Simulation summary

Task: estimate the DFT (LDA) result for a two-dimensional (2D) nanosheet of PbAt2 [#166] (2-layer).
Answer: ionization potential (IP) 6.1 eV

Q: What does DFT-r2SCAN give for a (010)-oriented surface of SrPtZn [#62] (6.7 Å thick film)?
A: The electron work function is 3.2 eV.

Q: What does DFT-r2SCAN give for a B substitutional on Si (B_Si) in wurtz-stannite MgCu2SiSe4 (1 of 4 replaced)?
A: The lattice constant a is 7.853 Å, the b-axis lattice constant is 6.744 Å, the cell length c is 6.481 Å, the mean dopant-site bond length (CN = 4) is 2.090 Å and the lattice volume change on a per-atom basis is -2.318 %.

Q: What does DFT-HSE06 give for a Pb substitutional on Ag (Pb_Ag) in AgGaTe2 [#115] (1 of 8 replaced)?
A: The calculated widest DOS gap near the Fermi level EF is 0.522 eV and the calculated electronic gap between occupied and empty levels is 0.000 eV.
Experimentally, undoped AgGaTe2 (I-42d) has a band gap of 1.32 eV.

Task: estimate the AM05 result for a neutral Sn antisite on the Si site (Sn_Si) (next to 2 C and 2 Ge) in ordered Sn0.5Si3.5Ge3C [#44] (32-atom simulation cell, with respect to the elemental phases) (remark: doubtful: it includes the strain energy of another functional's geometry).
Answer: formation energy E_f -0.6 eV

Task: estimate the DFT-PBEsol result for a film, in (001) orientation, of ordered Cd0.5Hg0.5Te (~12 Å thick, indexed on the ordered crystal's axes, outermost Te replaced by S).
Answer: E_vac − E_CBM 4.4 eV

Task: estimate the DFT-PBEsol result for Ti6CoRu7Al2 [#5].
Answer: average volume per atom 14 A^3/atom

Task: estimate the DFT-r2SCAN result for a neutral Zn antisite on the Ti site (Zn_Ti) (next to 4 Ti and 12 Zn) in ordered Hf0.25Ti0.75Zn2 [#156] (36-atom supercell).
Answer: electronic density of states near the Fermi level (within about 0.4 eV) 0.459 states/eV per atom, near-EF spin polarization 1.35 %, total spin moment ms of the cell 13.63 μB and largest single-site spin moment (m_max) 1.476 μB

Task: estimate the DFT-PBEsol result for a film, in (010) orientation, of Sr2FeTaO6 (ca. 11 Å thick, outermost oxygen exchanged for selenium).
Answer: electron work function 5.5 eV

Q: What does DFT-PBEsol give for a N substitutional on O (N_O) (2-fold site) in PdHgRh2O6 [#65] (1 of 18 replaced)?
A: The substitution energy is 2.5 eV.

Q: What does MACE-MPA-0 (machine-learned potential) give for Ti6CoNi5 [#12]?
A: The shear modulus (VRH average) is 36.47 GPa, the Young's modulus E in the Hill approximation is 101.0 GPa, the maximum zone-centre vibrational frequency of the computational cell is 280.1 cm-1, the Poisson's ratio (Hill) is 0.385, the longitudinal sound velocity vl (polycrystalline) is 5.532 km s⁻¹ and the polycrystalline shear wave velocity is 2.389 km s⁻¹.

Task: estimate the HSE12s+SOC result for a (010)-oriented surface of anti-PbCl2-type Rb2Te (11.0 Å thick film).
Answer: ionization potential (IP) 3.4 eV
Experimentally, Rb2Te (phase not stated) has an ionisation energy of 3.7 eV (photoemission threshold).

Q: What does DFT-r2SCAN give for a Lu substitutional on In (Lu_In) in chalcopyrite AgInTe2 (1 of 8 replaced)?
A: The lattice constant a is 6.557 Å, the cell length c is 12.80 Å, the mean dopant-site bond length (CN = 4) is 2.889 Å and the lattice volume change on a per-atom basis is 0.712 %.

Q: What does DFT-HSE06 give for SnGe4C [#119]?
A: The calculated E_gap is 0.0 eV.

Q: What does DFT-r2SCAN give for NiV2Se4 [#12]?
A: The ΔEf is -0.7 eV per atom.

Task: estimate the DFT-PBEsol result for a (010)-oriented surface of B19′ TiPd (13.6 Å thick film).
Answer: electron work function 4.3 eV